First-principles data

vdW-DF2 predicts that fct iron platinum (under an applied pressure of 10 GPa) has an average DOS within approximately ±0.2 eV of the Fermi level of 0.608 states/eV per atom, an average Fermi velocity of 5.400 10⁵ m/s, a degree of spin polarisation around E_F of -40.16 % and a largest single-site spin moment (m_max) of 2.893 μB. Measurements on FePt (P4/mmm) find an ordered moment of 2.8 μB (for Fe, by neutron diffraction, on a bulk sample).
GGA-PBEsol predicts that NbTaC2 (No. 25) (keeping the TaNbN2 lattice) has an average DOS within approximately ±0.2 eV of the Fermi level of 0.712 states/eV per atom and an average Fermi velocity of 4.009 10⁵ m/s.
SCAN gives WTaS2Se2 (No. 156) an average DOS within approximately ±0.2 eV of the Fermi level of 0.411 states/eV per atom.
PBE+D3(BJ) gives MoNbS4 (No. 187) (uniaxial strain ε = -0.75% along [11-20]) an average DOS within approximately ±0.2 eV of the Fermi level of 0.427 states/eV per atom, an elastic strain energy of 0.652 meV/atom and a uniaxial stress (+ tensile, − compressive) of -1.398 GPa.
revPBE gives tetrataenite (FeNi) an average DOS within approximately ±0.2 eV of the Fermi level of 0.639 states/eV per atom, an average Fermi velocity of 4.734 10⁵ m/s, a degree of spin polarisation around E_F of -49.69 % and a largest single-site spin moment (m_max) of 2.712 μB. In experiments on Fe0.5Ni0.5 (alloy, Fm-3m), the ordered moment is 2.6 μB (for Fe, neutron diffraction and magnetometry).
PW91+SOC gives Sc2ZnPb (P4/mmm) an average DOS within approximately ±0.2 eV of the Fermi level of 0.657 states/eV per atom and an average Fermi velocity of 3.003 10⁵ m/s.
DFT-LDA predicts that Ti3HfC3N (No. 160) has an average DOS within approximately ±0.2 eV of the Fermi level of 0.181 states/eV per atom.
GGA-PBE gives LaKSi4 (No. 47) ((100)-plane biaxial strain: +3%, cell clamped out of plane) an average DOS within approximately ±0.2 eV of the Fermi level of 0.419 states/eV per atom and an average in-plane stress (σ_xx + σ_yy)/2 (tensile > 0) of 2.010 GPa.
LDA+SOC gives yttrium disilicide (No. 191) (keeping the YGa2 lattice) an average DOS within approximately ±0.2 eV of the Fermi level of 0.591 states/eV per atom and an average Fermi velocity of 6.878 10⁵ m/s.
r²SCAN predicts that zirconium diantimonide (No. 70) ((100) plane strained biaxially by -0.75%) has an average DOS within approximately ±0.2 eV of the Fermi level of 0.602 states/eV per atom.
GFN1-xTB (tight binding) predicts that SnSi3Ge4 (P3m1) (+1% biaxial strain in the (11-20) plane) has an average DOS within approximately ±0.2 eV of the Fermi level of 0.058 states/eV per atom, an elastic strain energy of 1.853 meV/atom and an average in-plane stress (σ_xx + σ_yy)/2 (tensile > 0) of 1.219 GPa.
WC predicts that Pd5La (No. 191) has an average DOS within approximately ±0.2 eV of the Fermi level of 0.834 states/eV per atom.